DFT results

[DFT (PBE)] Fe11Ni [P-6m2] (remark: doubtful): volume = 10.4 Å³ per atom
[r²SCAN+rVV10] Fe2Sr3O5Br2 [I4/mmm, #139] (remark: not the ground state): volume = 16.5 Å³ per atom [experiment: volume = 16.56 Å³/atom (diffraction)]
[PET-OMat-S (machine-learned potential)] NaLiV2O6 [C2/c]: volume = 14.4 Å³ per atom [experiment: volume = 13.27 Å³/atom (diffraction)]
[MACE-MPA-0 (machine-learned potential)] manganese [I4/mmm, #139] (remark: doubtful): volume = 11.3 Å³ per atom [experiment: Mn (I-43m): volume = 12.21 Å³/atom (298 K, diffraction)]
[DFT (PBEsol)] Sn5Ge4Si [Cm], +3% uniaxial strain along [010]: volume = 28.4 Å³ per atom
[DFT (PBEsol)] AlTlIn2SbAs3 [Cm, #8]: volume = 28.7 Å³ per atom
[DFT (PBEsol)] ZrRbBr3 [P63/mmc, #194]: volume = 30.2 Å³ per atom
[DFT (r2SCAN)] In2AsSb [P3m1, #156], pressurized to 4.5 GPa: volume = 29.5 Å³ per atom
[DFT (PBE)] Cd6Mg2S3Se5 [Cm, #8], +2% (001) biaxial strain: volume = 28.1 Å³ per atom
[DFT (r2SCAN)] VZrHfN3 [P3m1, #156] (remark: doubtful): volume = 10.8 Å³ per atom
[DFT (PBEsol)] CuIr [P-6m2, #187], +0.75% (0001) biaxial strain: volume = 13.2 Å³ per atom
[DFT (PBE)] TaTi2HfN4 [P3m1, #156]: volume = 10.5 Å³ per atom
[DFT (PBEsol)] wurtzite BAs [P63mc]: volume = 13.6 Å³ per atom [experiment: BAs (F-43m): volume = 13.63 Å³/atom (diffraction)]
[DFT (PBEsol)] Zn3MgS2Se2 [P3m1, #156], under uniaxial strain of +3% in the [1-100] direction: volume = 21.9 Å³ per atom
[rev-vdW-DF2] Ga2SbCl [P-6m2]: volume = 28.4 Å³ per atom
[PET-MAD-S 1.6 (machine-learned potential)] CdHgS2 [R3m]: volume = 25.8 Å³ per atom